Simulation summary

With EAM (force field), we obtain for Al in Fm-3m a mean atomic volume of 17 Å³ per atom. Experimentally, it has a volume of 16.60 Å³/atom (diffraction).

With GFN1-xTB (tight binding), we obtain for ordered AlP0.5As0.5 in #160 a modulus of rigidity (Hill average) of 33.58 GPa, a Young's modulus (Voigt–Reuss–Hill average) of 86.63 GPa, a second-order elastic constant C11 of 121.9 GPa, a second-order elastic constant C12 of 47.33 GPa, a second-order elastic constant C13 of 38.14 GPa and a second-order elastic constant C33 of 127.7 GPa.

With PBE, we obtain for Fe2Ir3PdNi2 in #25 (remark: not the ground state) a mean atomic volume of 13 Å³ per atom.

Calculations on Sc2H3P3O9 in #176 with r2SCAN+D3(BJ)-ATM (remark: without LO-TO splitting) yield a maximum zone-center phonon frequency (no LO-TO splitting) of 2520 cm-1.

Calculations on a 2D sheet of ordered WTe1.5S0.5 (ε_biax = +3% in plane) with rVV10 (remark: doubtful) yield an E_vac − E_VBM of 5.2 eV.

Calculations on Mn2Au2P in #66 with PBE yield a largest local magnetic moment (spin contribution) of 3.470 μ_B.

With PBE, we obtain for LiAgAl2Si2 in P-3m1 a density of 3.494 g/cm3, a mean distance to the closest neighbouring atom of 2.606 Å, an a-axis lattice constant of 4.209 Å, a cell length c of 6.967 Å and a mean Al-site bond distance (CN = 3) of 2.484 Å.

With LDA, we obtain for CoAl3 in P4/mmm a N(E) within ~0.2 eV of EF of 0.458 states/eV per atom and an average electron speed at the Fermi level of 5.696 10⁵ m/s.